First-principles data

Calculations on Ag2HgGeS4 (space group I-42m, #121) (-2% equibiaxial strain in (001)) with r²SCAN yield a lowest Γ-point phonon frequency excluding acoustic modes (imaginary reported as negative) of 21.27 cm-1.
As measured, BaMnPF (P4/nmm) has a volume of 20.75 Å³/atom (293 K, diffraction). Calculations on BaMnPF (space group P4/nmm, #129) with r²SCAN yield an average volume per atom of 21 A^3/atom.
Calculations on SbSeBr (space group P3m1) with rev-vdW-DF2 (remark: doubtful) yield a lattice thermal conductivity in the c direction at 300 K of 0.861 W/mK.
With r²SCAN, we obtain for Hg3Zn3Se4Te2 (space group Cm) (at 1.5 GPa) (remark: without LO-TO splitting) an ω_max(Γ) of 214 cm-1.
Calculations on Zr3Sn (space group Pmmn, #59) with r²SCAN yield a near-Fermi-level density of states (DOS, window half-width ≈ 0.2 eV) of 0.770 states/eV per atom.
With r²SCAN, we obtain for Cs2SCl4Br2 (space group I4/mmm) an average volume per atom of 32 A^3/atom.
Calculations on MgRhCu2 (space group I-4m2, #119) with PBEsol yield an average volume per atom of 13 A^3/atom.
With PBEsol, we obtain for LaCuBi2 (space group P4/nmm, #129) (remark: without LO-TO splitting) an ω_max(Γ) of 146 cm-1.
Calculations on YNi4Sn (space group Cmmm, #65) (using the YNi4Ge cell parameters) with PBEsol yield a lowest Γ-point phonon frequency excluding acoustic modes (imaginary reported as negative) of 75.96 cm-1.
Calculations on TiAg2Zn (space group I4/mmm, #139) with WC (remark: doubtful: it includes the strain energy of another functional's geometry) yield an E_f of 0.0 eV atom⁻¹.
Calculations on Rb2ZnCl2Br2 (space group I4/mmm, #139) with HISS (remark: doubtful) yield a hole effective mass (harmonic mean over directions) of 2.424 m_e.
With PBEsol, we obtain for CsAgHfF6 (space group P312) (+6.75% shear strain between [1-100] and [11-20]) a lowest Γ-point phonon frequency excluding acoustic modes (imaginary reported as negative) of 29.11 cm-1.
With PBEsol, we obtain for SrZrTeO6 (space group P312, #149) a me* of 0.56 m_e.
With PBEsol, we obtain for WRuIrCo (space group Pmmm, #47) a bulk modulus of 343 GPa.
With PBEsol, we obtain for Cu3In2GaO6 (space group C2/m, #12) a G_VRH of 44.69 GPa, an aggregate Young's modulus Y (VRH) of 121.5 GPa, a VRH Poisson's ratio of 0.360, a polycrystalline P-wave velocity of 5.647 km/s and a transverse elastic wave velocity in the polycrystal of 2.642 km/s.
Calculations on LiGaSn2O6 (space group R3, #146) with HSE06 yield a theoretical Eg^dir of 3.978 eV.